LiNaCl2 (I41/amd, #141); r²SCAN0; V/N: 19.4 A^3/atom
Na3AgCu2O6 (P-1); r²SCAN+rVV10; V/N: 11.7 A^3/atom
Yb2Sr3F10 (I4/mmm, #139); r2SCAN meta-GGA; V/N: 15.4 A^3/atom
Co3Na3Ge2O10 (C2/m, #12); r2SCAN meta-GGA; V/N: 10.5 A^3/atom
MnCr2B2 (P4/mbm, #127); DFT (PBE); V/N: 8.9 A^3/atom
CuPtO2 (Pmna); r2SCAN meta-GGA; V/N: 11.8 A^3/atom
PbO (Ibam); r²SCAN+rVV10; V/N: 19.3 A^3/atom; vs expt.: PbO (P4/nmm): volume = 19.67 Å³/atom (182 K, diffraction)
β-silver copper sulfide; r2SCAN meta-GGA; V/N: 18.4 A^3/atom; vs expt.: volume = 17.83 Å³/atom (298 K, diffraction)
WCrFeO6 (Cmmm, #65); DFT (PBE); V/N: 10.7 A^3/atom
cadmium manganite (CdMn2O4) (I41/amd, #141); r²SCAN+rVV10; V/N: 11.8 A^3/atom
GaCaGe (P63/mmc, #194); r2SCAN meta-GGA; V/N: 22.1 A^3/atom; vs expt.: volume = 22.31 Å³/atom (diffraction)
PdAgBr5 (P-1, #2); r²SCAN+rVV10; V/N: 26.6 A^3/atom
CoBeO2 (I-42d, #122); r2SCAN meta-GGA; V/N: 8.9 A^3/atom
Pa2LuBa2CsO9 (P-3m1, #164); r2SCAN meta-GGA; V/N: 16.9 A^3/atom
BaAg2As2 (I4/mmm); r2SCAN meta-GGA; V/N: 23.5 A^3/atom; vs expt.: volume = 23.02 Å³/atom (295 K, diffraction)
Cr2Na2CP2 (I4/mmm, #139); r²SCAN+rVV10; V/N: 15.7 A^3/atom
Mn6CaO10 (C2, #5); PBE+U; V/N: 12.6 A^3/atom
WTl2NaF6 (Fm-3m, #225); r2SCAN meta-GGA; V/N: 15.9 A^3/atom
AuCsI2 (I4/mcm, #140); DFT (PBE); V/N: 50.5 A^3/atom
Ni2Li3F10 (P2, #3); r²SCAN+U; V/N: 10.8 A^3/atom
NbTaO5 (P-1, #2); DFT (PBE); V/N: 12.4 A^3/atom
lithium aluminum disulfide (LiAlS2) (R32, #155); r2SCAN meta-GGA; V/N: 24.6 A^3/atom
thorium diselenide (ThSe2) (Fm-3m, #225); r²SCAN+rVV10; V/N: 28.1 A^3/atom; vs expt.: ThSe2 (Pnma): volume = 25.41 Å³/atom (diffraction)
GaPt2Dy (Pnma, #62); DFT (PBE); V/N: 18.5 A^3/atom